Simulation summary

When As substituting for O (site 3 of 3) in In2Si2O7 (C2/m) (1 in 28) is calculated with PBEsol, the M_tot per cell is 1 Bohr magnetons and the largest local magnetic moment (spin contribution) is 0.299 Bohr magnetons.
We ran HSE06 on a neutral Nb-on-Mo antisite (site 1 of 6) in NbMo11Al4 (Amm2) (32-atom cell, from the pure elements) (remark: doubtful: it includes the strain energy of another functional's geometry) and found that its ΔE_f is -0.22 eV.
We ran vdW-DF-C09 on a 2D sheet of monoclinic Br6GeMn2 (#12) (1L) and found that its harmonic average of the effective mass of holes over crystal directions is 0.845 m_0 and its largest local magnetic moment (spin contribution) is 4.481 Bohr magnetons.
We ran HSE06 on Cr at the vanadium position (site 2 of 3) in monoclinic V5Pd intermetallic (#12) (substitution level 1/20) and found that its density of electronic states g(E) within roughly 0.4 eV on either side of the Fermi level is 0.625 states/eV per atom.
We ran HSEsol on monoclinic Al2In2N3Sb (#6) and found that its density of electronic states g(E) within roughly 0.4 eV on either side of the Fermi level is 0.107 states/eV per atom.
When AgC2S2O6F6 (P-1) is calculated with r2SCAN+D3(BJ), the a is 4.887 Å, the cell parameter along the b axis is 5.041 Å, the c-axis length is 10.89 Å, the D_calc is 2.936 g/cc, the average nearest-neighbor distance ⟨d_NN⟩ is 1.437 Å and the average interlayer spacing is 10.66 Å. Experiment gives AgC2S2O6F6 (P-1) a = 4.912, b = 5.114, c = 11.033 Å (on the paper's own axes).
We ran r²SCAN on a (110) film of Mg2Sc2MnS6 (about 10 Å thick (on the ordered crystal's own axes), with O for the outermost S) (remark: doubtful: the result may have an error that comes from the set-up or the analysis) and found that its largest local magnetic moment (spin contribution) is 4.211 Bohr magnetons.
We ran LDA on the tetragonal GeTe (110) surface (#83) (13.8 Å thick) (remark: doubtful: it includes the strain energy of another functional's geometry) and found that its γ_surf is 0.27 J/m².
When the neutral Co vacancy in cubic TaCo4Cu intermetallic (#216) (calculated in a cell of 24 atoms) is calculated with PBEsol+DMFT, the largest screened d-shell local moment in the paramagnetic phase is 0.569 Bohr magnetons and the largest instantaneous d-shell moment m_inst is 1.532 Bohr magnetons.
We ran MACE-MPA-0 (machine-learned potential) on In4Sn4BiSb3 (P3m1) and found that its Debye temperature Θ_D from the average sound velocity is 144.6 K.
When a neutral H interstitial in PdAu3 (Pmm2) (32-atom cell) is calculated with r²SCAN, the density of electronic states g(E) within roughly 0.4 eV on either side of the Fermi level is 0.311 states/eV per atom.
When the neutral Ge vacancy (site 1 of 2) in monoclinic Ge3O8Ti (#10) (calculated in a cell of 48 atoms) is calculated with HISS (remark: doubtful), the calculated width of the largest electronic gap close to E_F is 2.104 eV and the M_tot per cell is 4 Bohr magnetons.
We ran PET-OMat-S (machine-learned potential) on tetragonal TiRu2Ni intermetallic (#123) and found that its atomic volume is 13.4 Å^3/atom.
When a 2D sheet of rhombohedral I2Mg2Se (#166) (1L) is calculated with r2SCAN+D3(BJ), the enthalpy of formation is -1.42 eV/atom.
We ran PBEsol on tetragonal Ag2Ba2F2SeTe (#99) and found that its calculated width of the largest electronic gap close to E_F is 1.318 eV and its calculated gap between the highest occupied and lowest unoccupied levels is 1.318 eV.
We ran PBEsol on the (100) surface of CaPb4S5 (Immm) (8.3 Å film) and found that its γ_surf is 0.47 J/m².
We ran MGGAC on P at the O position (next to 2 Ca and 4 Sr) in orthorhombic Sr3CaO4 (strontium calcium oxide) (#65) (substitution level 1/16) and found that its M_tot per cell is 0.998 Bohr magnetons and its largest local magnetic moment (spin contribution) is 0.347 Bohr magnetons.
We ran HSE12s+SOC on Zn at the Al position in rhombohedral Rh3Ga2Al2 intermetallic (#166) (substitution level 1/8) and found that its density of electronic states g(E) within roughly 0.4 eV on either side of the Fermi level is 0.354 states/eV per atom.
When tetragonal CaAg2Zn2 intermetallic (#139) is calculated with PBEsol, the density of electronic states g(E) within roughly 0.4 eV on either side of the Fermi level is 0.432 states/eV per atom.
When the neutral Sb vacancy (site 2 of 3) in tetragonal Ca2Ni3AgSb4 (calcium nickel silver antimonide) (#115) (calculated in a cell of 30 atoms) is calculated with HSE06, the density of electronic states g(E) within roughly 0.4 eV on either side of the Fermi level is 0.388 states/eV per atom.
We ran HISS on the (110) surface plane of tetragonal RhCu4Al5 intermetallic (#83) (18.6 Å thick) and found that its density of electronic states g(E) within roughly 0.2 eV on either side of the Fermi level is 0.209 states/eV per atom.
We ran r²SCAN on the (100) surface plane of tetragonal HfAgGe2 (hafnium silver germanide) (#129) (5.8 Å thick) and found that its density of electronic states g(E) within roughly 0.2 eV on either side of the Fermi level is 0.547 states/eV per atom.
When a 2D sheet of monoclinic WMo4S10 (tungsten molybdenum sulfide) (#8) (2-layer stack) is calculated with r²SCAN, the CBM effective mass is 0.42 m_0.
When the neutral Zn vacancy in orthorhombic Pd6CuZn2 intermetallic (#69) (calculated in a cell of 27 atoms) is calculated with HSE12s, the density of electronic states g(E) within roughly 0.4 eV on either side of the Fermi level is 0.377 states/eV per atom.